Computed values

half-Heusler AsIrTi (F-43m), 2 GPa
functional: GGA-PBEsol
lowest optical phonon at the zone centre (negative if imaginary): 209.5 cm⁻¹

BaHgPH (P4/nmm)
functional: HSE
remark: without LO-TO splitting
highest zone-center phonon frequency: 806 cm⁻¹

trigonal BrCaO6Rh (P312)
functional: SevenNet-0 (machine-learned potential)
formation energy: -0.81 eV per atom

tetragonal Ag4Br5Na (I4/mmm), -1.6% (001) biaxial strain
functional: GGA-PBEsol
lowest optical phonon at the zone centre (negative if imaginary): 19.36 cm⁻¹

tetragonal AgAlS4Zn2 (I-42m)
functional: DFT-LDA
volume: 19.7 Å³ per atom

trigonal Al2BP3 (P3m1), [0001] axis strained by +3%, remaining dimensions unchanged
functional: DFT-LDA
calculated band gap: 0.90 eV

tetragonal ordered Hf1.5Zr0.5Sn (P-4m2)
functional: HSE
lowest optical phonon at the zone centre (negative if imaginary): 62.33 cm⁻¹

cubic Fe4PdTa (F-43m)
functional: HSE
volume: 13.7 Å³ per atom

TaNb2Mo5 (I4/mmm), -1.5% biaxial strain in the (001) plane
functional: r²SCAN
lowest optical phonon at the zone centre (negative if imaginary): 132.6 cm⁻¹

FeIr5 (Cmmm)
functional: PET-OMat-S (machine-learned potential)
volume: 14.1 Å³ per atom

tetragonal AlH5Rb2 (P4/mmm)
functional: evGW0@r2SCAN
calculated band gap: 4.92 eV

monoclinic ordered NbAs0.25P0.75 (C2), -0.75% (001) biaxial strain
functional: PET-OMat-S (machine-learned potential)
volume: 16.4 Å³ per atom

rhombohedral Te2Zr (R-3m)
functional: DFT-LDA
density of states within about 0.2 eV of the Fermi level: 0.350 states/eV per atom
mean Fermi velocity: 5.629 10⁵ m/s

orthorhombic Ga3In2P3SeTe2 (Pmm2)
functional: GGA-PBEsol
remark: doubtful: the gap is so narrow that the bands may be inverted
hole mass (harmonic mean over directions): 0.421 m_e

tetragonal YNbO4 (I41/a)
functional: r²SCAN
remark: without LO-TO splitting
highest zone-center phonon frequency: 801 cm⁻¹
experimental value: YNbO4 (M fergusonite (monoclinic), C2/c): highest zone-centre phonon = 832 cm⁻¹ (Raman-active modes only, Raman spectroscopy)

tetragonal HfO8SiZr2 (P-42m)
functional: MACE-MPA-0 (machine-learned potential)
volume: 10.9 Å³ per atom

monoclinic K2Li2Se4Zr (C2/m)
functional: GGA-PBEsol
remark: doubtful
static dielectric constant: 32.0

triclinic AgCuPbSSe3Sr (P1)
functional: MACE-MPA-0 (machine-learned potential)
shear modulus (Hill average): 11.88 GPa
Young's modulus (Hill average): 31.67 GPa
Poisson's ratio (Hill average): 0.333
longitudinal speed of sound in a polycrystal: 2.824 km/s
transverse speed of sound in a polycrystal: 1.414 km/s
elastic Debye temperature: 160.1 K

monoclinic InS3Sb (P2_1/m)
functional: HSE
calculated band gap: 1.32 eV

orthorhombic CuIrNbPt (Pmmm)
functional: r²SCAN
volume: 14.7 Å³ per atom

tetragonal CoCu2I4 (I-42m)
functional: PBEsol+DMFT
largest lasting moment of a d shell in the paramagnet: 2.879 μB
largest instantaneous moment of a d shell: 2.906 μB

monoclinic Ca3Cd2P4 (C2/m)
functional: r²SCAN
mean distance from the Cd site to its 4 nearest neighbours: 2.633 Å

Cu3O (P-31m), at 12 GPa
functional: vdW-DF-C09
density of states within about 0.2 eV of the Fermi level: 0.217 states/eV per atom

SnSe (P21/m), at 1.5 GPa
functional: GGA-PBEsol
remark: without LO-TO splitting
highest zone-center phonon frequency: 169 cm⁻¹

orthorhombic Sc2Se3 (Pnma), ε_biax = +4.5% in the (001) plane, all other strains zero
functional: HSE
remark: without LO-TO splitting
highest zone-center phonon frequency: 262 cm⁻¹

Heusler Co2FeGe, +2.4% uniaxial strain parallel to [110]
functional: r²SCAN
density of states within about 0.2 eV of the Fermi level: 0.154 states/eV per atom
mean Fermi velocity: 9.816 10⁵ m/s
spin polarisation near the Fermi level: 97.76 %
largest spin moment on one atom: 3.146 μB
energy relative to the unstrained cell: 5.480 meV/atom
uniaxial stress, positive in tension: 6.403 GPa

rhombohedral InNaSeTe (R3m)
functional: vdW-DF-C09
hole mass (harmonic mean over directions): 0.502 m_e

cubic MgRu4Zr (F-43m)
functional: r²SCAN
remark: without LO-TO splitting
highest zone-center phonon frequency: 311 cm⁻¹

B33 NiTi (Cmcm), -0.5% biaxial strain in the (001) plane
functional: DFT-LDA
volume: 12.8 Å³ per atom
experimental value: unstrained NiTi (P21/m): volume = 13.69 Å³/atom (diffraction)

tetragonal AsCaGeRu2 (I4mm), +1% (100) biaxial strain
functional: rVV10
volume: 19.1 Å³ per atom

monoclinic Mg2O4Ti (C2/m)
functional: SCAN
volume: 11.5 Å³ per atom

hexagonal CsSe4TlY2 (P-6m2), -0.5% uniaxial strain parallel to [0001]
functional: r²SCAN
remark: without LO-TO splitting
highest zone-center phonon frequency: 228 cm⁻¹